{"compound": "CCHCHCHCCH2CH2CHO* + O* → CCHCHCHCCH2CH2CO* + OH* on Rh(111)", "method": "RPBE//rev-vdW-DF2", "activation barrier from reactants adsorbed at infinite separation [eV]": 0.90}
{"compound": "pre-reaction complex for the gas-phase abstraction reaction ZrCl4 + CH3 → ZrCl3 + CH3Cl", "system": "doublet state", "method": "PBE0-D3(BJ)//ωB97X-D3(BJ)", "remark": "not checked against measurements", "enthalpy at 298 K with respect to the infinitely separated reactants [kJ/mol]": -17.9}
{"compound": "asymmetric (-5 -3 4)/(-3 2 1) boundary between θ-CuAl2 grains misoriented by 31° with oxygen in interstitial boundary sites", "system": "number 12 of 88 candidate sites, most stable first, ranked by a machine-learned force field, solute areal density 0.91 nm⁻²", "method": "RPBE", "remark": "not checked against measurements", "solute segregation energy with respect to its preferred site in bulk CuAl2 (negative = favourable) [eV]": 0.19}
{"compound": "carborundum", "space_group": "P63mc, no. 186", "system": "4H polytype, pure shear stress on the (10-10) plane in the [0001] direction", "method": "DFT (PBEsol)", "remark": "the same calculation in r2SCAN missed its lab check", "theoretical strength in shear τth (first local maximum of the Cauchy stress) [GPa]": 32.4}
{"compound": "MgAl2", "space_group": "I41/amd", "method": "RPBE", "unit cell dimension a [angstrom]": 4.2156, "unit cell dimension c [angstrom]": 25.3531}
{"compound": "zinc-blende SiGe", "space_group": "F-43m", "system": "vacancy of Si next to interstitial H, an ordered alloy, in its lowest form at each charge", "method": "HSE06 hybrid DFT", "remark": "not checked against measurements", "(+1/0) charge transition level above the VBM at -1.5% hydrostatic volume change [eV]": 0.106, "(+1/0) charge transition level above the VBM at +1.5% hydrostatic volume change [eV]": 0.173, "defect level E(+1/0) − Ev in the most stable orientation, uniaxially stressed along [110] to +1% strain [eV]": 0.123}
{"compound": "Si dangling bond back-bonded to two Si and one O near the SiO2/Si(001) interface", "system": "1.2 Å into the Si from interface 1, total charge 0, reaction: Si• + HF → Si-F + H", "method": "r2SCAN+rVV10", "remark": "one path at one site in one model; the released atom ends up bonded, not free; more than one step, with one saddle converged; not checked against measurements", "transition-state energy relative to the isolated neutral dangling bond and gas-phase HF [eV]": 0.37}
{"compound": "α-cristobalite SiO2(101) surface with 4.9 single silanol groups/nm²", "system": "reaction O-H* + SiMe3(NHSiMe3) → O-SiMe2(NHSiMe3)* + CH4 (first ligand exchange), in-plane supercell area of 1.63 nm²", "method": "transition-state theory on HSE06-D3(BJ)//r2SCAN+rVV10", "remark": "r2SCAN+rVV10 missed its lab check on barriers", "log10(kf/s⁻¹) at 100 °C starting from the adsorbed pre-reaction complex": -12.7, "log10(kf/s⁻¹) at 200 °C starting from the adsorbed pre-reaction complex": -7.5, "log10(kf/s⁻¹) at 300 °C starting from the adsorbed pre-reaction complex": -4.1, "log10(kf/s⁻¹) at 400 °C starting from the adsorbed pre-reaction complex": -1.7}
{"compound": "wurtzite GaN co-doped with Zn (16.7% of cation sites) and Ti (16.7% of cation sites)", "system": "fully relaxed, single Ga32Zn8Ti8N48 SQS, single domain", "method": "r2SCAN+rVV10", "remark": "this method missed its lab check", "piezoelectric charge constant d33 [pm/V]": 4.5, "piezoelectric charge constant d31 [pm/V]": -2.1, "piezoelectric charge constant d15 [pm/V]": -2.9, "piezoelectric strain coefficient d33,f of a laterally clamped film, along c [pm/V]": 3.03}
{"compound": "free-standing (110) slab of polar orthorhombic (Pca21) HfO2 with 8 cation layers", "system": "polar c axis, coverage of 4 H2O per 36 Å² on each face", "method": "one-shot HSE06 on r2SCAN+rVV10 orbitals and geometries", "remark": "the same calculation in r2SCAN+rVV10 missed its lab check", "surface energy γ (mean of both faces, relative to the crystal and free H2O at 0 K) [J/m²]": -0.5, "adsorption energy per H2O relative to the bare film (negative if favorable) [eV]": -1.233}
{"compound": "monoclinic ZrO2", "space_group": "P21/c", "system": "Se on O's site, charge 0, on the O site with 3 Zr at 2.05 to 2.16 Å, atom: O with 4 Zr at 2.08 to 2.28 Å, 4.4 Å from the defect", "method": "r2SCAN ΔSCF", "remark": "such values missed their lab check", "O 1s core-level shift relative to the same site in the perfect crystal [eV]": 0.31, "O 1s binding energy minus its site-averaged value in the defect-free lattice [eV]": 0.53, "initial-state O 1s binding-energy shift with respect to the corresponding site in the pristine crystal [eV]": 0.28, "core-hole screening component of the oxygen 1s XPS chemical shift vs. the same crystallographic site in the defect-free crystal [eV]": 0.03}
{"compound": "clean c-TaN(100) with a distorted structure", "system": "C atom (bonded to H and 2 C, and to Ta of the surface; C-C 1.40 to 1.43 Å, C-surface Ta 2.74 Å) of intact adsorbed aniline, 0.65 nm⁻² coverage", "method": "RPBE ΔSCF on r2SCAN+rVV10 geometries", "remark": "not checked against measurements; the thin slab distorts; the surface is metastable, as it has a lower form; the slab is probably too thin, so it may be 0.4 eV off", "C 1s binding energy plus the adsorbate-free surface's work function, relative to the binding energy of C bonded to H and 2 C in aniline vapor with heavy neighbors 1.39 and 1.39 Å away [eV]": -1.87}
{"compound": "1H-CaAlSi", "space_group": "P-6m2, no. 187", "observed": "a = 4.196, c = 4.414 Å (hexagonal 1H, flat AlSi planes, single crystal, synchrotron x-ray and neutron diffraction)", "method": "RPBE", "unit cell dimension a [angstrom]": 4.237, "unit cell dimension c [angstrom]": 4.454}
{"compound": "a-SiBCN (8 at.% H, Si28B24N54C8H10 supercell)", "system": "one HF molecule, guest stationary in the most stable position of one cell, its centre 2.08 Å from the nearest atom of the empty glass, nearest guest–host pair H–N at 1.63 Å", "method": "r2SCAN+rVV10", "remark": "the glass is a bond-switching model; for the intact gas, which may also react with the glass", "molecular Bader charge [e]": -0.09, "internuclear distance of the molecule's bond [angstrom]": 0.985, "largest atomic displacement u_max (glass atoms only) [angstrom]": 0.26, "distortion energy of the glass matrix [eV]": 0.10}
{"compound": "Nb2 Se1", "space_group": "C2/m, no. 12", "system": "r2SCAN-relaxed structure, b < c < a", "method": "DFT (PBEsol)", "resistivity scaling figure of merit ρλ (constant-λ approximation, from orientation-averaged σ) [×10⁻¹⁶ Ω m²]": 25.5}
{"compound": "clean Mo(110)", "system": "reaction MoO2(acac)2 → MoO(acac)2* + O* (MoO2(acac)2 = bis(acetylacetonato)dioxomolybdenum) at a full inhibitor layer of acetic acid (bound by AcOH → C2H3O* + O* + ½ H2; 3.9 per nm²), in-plane cell area 1.54 nm², pressure of the gas 10 Pa", "method": "transition-state theory on optB88-vdW//r2SCAN+rVV10", "remark": "not checked against measurements; with estimated vibrations", "Arrhenius activation energy referenced to the adsorbed state at 250 °C [eV]": 0.50, "log10 of the rate constant from the adsorbed state in s⁻¹ at 250 °C": 8.3, "log10(r_fwd / s⁻¹) per site at 250 °C, reverse reaction neglected": 4.1}
{"compound": "dissociative electron ionisation of an isolated BFI2 molecule giving neutral BFI, I⁺ and 2 outgoing electrons", "method": "B2GP-PLYP-D3(BJ)//ωB97X-D3(BJ)", "remark": "not checked against measurements", "0 K thermochemical threshold energy [eV]": 13.62}
{"compound": "isolated neutral Sc–Sb atom pair", "system": "lowest unrestricted SCF solution located", "method": "scalar-relativistic r2SCAN", "remark": "spin-contaminated, so the true ground state's may differ", "2M_S at R = 1.6 Å": 0.00, "2M_S at R = 1.8 Å": 0.00}
{"compound": "isolated neutral Ar–Xe atom pair", "system": "interaction energy as a fraction of the bare internuclear repulsion, lowest state identified", "method": "scalar-relativistic r2SCAN", "remark": "this method missed its lab check on noble gases' repulsion below 80 eV", "screening function at an interatomic distance of 1.2 Å": 0.00815, "screening function at an interatomic distance of 1.3 Å": 0.00630, "screening function at an interatomic distance of 1.4 Å": 0.00490, "screening function at an interatomic distance of 1.5 Å": 0.00388, "screening function at an interatomic distance of 1.6 Å": 0.00312, "screening function at an interatomic distance of 1.8 Å": 0.00201}
{"compound": "the reaction CHNH* → HCN* + H* on Si-terminated IrSi(011) (axes b < a < c)", "method": "rev-vdW-DF2", "nitrogen-hydrogen distance in the activated complex (bond being broken) [angstrom]": 1.37, "transition-state imaginary-mode wavenumber with immobile slab atoms, sign dropped [1/cm]": 1364, "q_Bader(ads) at the TS [e]": -0.77, "ZPE difference between transition state and initial state [eV]": -0.21}
{"compound": "Se grain-boundary diffusion in fcc Ag along the Σ5 (310)[001] symmetric tilt boundary", "method": "DFT (PBEsol)", "remark": "the same calculation in r2SCAN missed its lab check", "E_segr vs the solute in its ground-state site in bulk Ag (<0 = bound) [eV]": -0.51}
{"compound": "Nb(OEt)5 adsorbed on bare Cu(111)", "system": "molecular adsorption, coverage 0.67 nm⁻²", "method": "vdW-DF2", "remark": "the same calculation in r2SCAN+rVV10 missed its lab check; counts from the monomer, though the vapour can be largely dimers", "energy of adsorption, negative when adsorption is favorable [eV]": -0.77}
{"compound": "molybdenum mononitride", "space_group": "Pnma, no. 62", "system": "vacancy-mediated migration of Co, on the Mo site, paired with a V_Mo, axes b < c < a", "method": "PBEsol on r2SCAN geometries", "remark": "not checked against measurements; the perfect host can distort, which makes this less sure; activation energies built on it missed their lab check", "migration barrier Em (∥ [010]) [eV]": 2.27, "upper estimate of the hopping barrier for two-dimensional migration within the (100) plane [eV]": 2.83, "highest saddle-point energy for solute jumps, relative to the most stable solute–vacancy pair [eV]": 0.95}
{"compound": "an isolated pair of neutral S and Pb atoms", "system": "lowest electronic state found, head-on collision, by centre-of-mass energy", "method": "scalar-relativistic LDA", "remark": "not checked against measurements; lacks spin-orbit coupling, which matters here", "closest-approach distance at 1 eV [angstrom]": 1.727, "closest-approach distance at 3 eV [angstrom]": 1.678, "closest-approach distance at 10 eV [angstrom]": 1.555, "closest-approach distance at 30 eV [angstrom]": 1.364, "closest-approach distance at 100 eV [angstrom]": 1.094}